monoclinic Ag1 Cd2 In1 S4 [Cm, monoclinic] by HSE12 -> strong-absorption onset (α = 10 μm⁻¹) 3.897 eV, reflectance at 589 nm 18.09 %, real part of the complex refractive index at 589 nm 2.461, extinction coefficient at 589 nm 0.201, real part of the complex refractive index at 193 nm 2.595, extinction coefficient at 193 nm 1.216
Sc2AuIn [P4/mmm] by PET-MAD-S 1.6 (machine-learned potential) -> average volume per atom 20.9 A^3/atom
hexagonal Bi2 K1 Na1 Rb4 [P6̄m2, hexagonal] by r²SCAN -> average volume per atom 46.5 A^3/atom
trigonal Cd2 S5 Te1 Zn4 [P3, trigonal], -4.5% biaxial strain in the (0001) plane by HSE06 -> calculated lowest direct bandgap 2.524 eV
orthorhombic Bi2 Li1 Na1 Te4 [Imma, orthorhombic], Imma order with 46% unlike pairs by r²SCAN -> formation energy -0.62 eV per atom
triclinic Cu4 Ge1 Hg2 S4 Se4 Si1 [P1, triclinic] by HSE06 -> a 6.676 angstrom, b lattice parameter 6.736 angstrom, unit-cell edge length c 7.972 angstrom, D_calc 5.819 g/cc, average nearest-neighbor distance ⟨d_NN⟩ 2.306 angstrom, shortest bond length from Ge to its first coordination sphere 2.240 angstrom
cubic Al1 Co2 Ta1 [Fm3̄m, cubic], -1% biaxial strain in the (110) plane by OFR2 -> density of states N(E) averaged over approximately E_F ± 0.2 eV 0.227 states/eV per atom, mean carrier speed at the Fermi energy 4.358 10⁵ m/s, spin polarization P close to the Fermi level 99.85 %, largest single-site spin moment (m_max) 1.042 μ_B, E_strain 3.858 meV per atom, average in-plane normal stress (+ tensile, − compressive) -4.555 GPa; vs experimental value: unstrained Al1 Co2 Ta1 (Fm-3m): ordered moment = 0.75 μB (for Co)
tetragonal Ag8 Ta1 [I4/mmm, tetragonal], at 8 GPa by rMS-RPBEl -> density of states N(E) averaged over approximately E_F ± 0.2 eV 0.381 states/eV per atom
monoclinic In2 Ti5 [C2/m, monoclinic] by r²SCAN -> shortest bond length from Ti to its first coordination sphere 2.824 angstrom, longest Ti bond length in the first coordination shell 3.218 angstrom
MgAuAs [P63/mmc] by PET-OMat-S (machine-learned potential) (remark: without LO-TO splitting) -> highest Γ-point phonon frequency 193 cm⁻¹
Pb4As2O [I4mm], on the lattice of Ba4As2O by WC -> calculated band-gap energy 0.20 eV
orthorhombic Hf4 Mo1 N6 Nb1 [Amm2, orthorhombic] by LDA (remark: doubtful: it includes the strain energy of another functional's geometry) -> formation energy -1.81 eV per atom
tetragonal Au12 In3 Sn1 [P4/mmm, tetragonal] by SevenNet-l3i5 (machine-learned potential) -> formation energy -0.10 eV per atom
triclinic O5 Sb1 Sr1 V1 [P1̄, triclinic], -3% biaxial strain in the (100) plane by LDA -> m_h* (harmonic average over directions) 1.517 m₀
orthorhombic Au1 In1 Sr1 [Pnma, orthorhombic] by r2SCAN+SOC -> density of states N(E) averaged over approximately E_F ± 0.4 eV 0.462 states/eV per atom
rhombohedral Cd2 Ga3 Zn3 [R32, rhombohedral], +3% biaxial strain in the (0001) plane, other dimensions held by r²SCAN -> average nearest-neighbor distance ⟨d_NN⟩ 2.740 angstrom, shortest bond length from Ga to its first coordination sphere 2.670 angstrom, longest Ga bond length in the first coordination shell 3.360 angstrom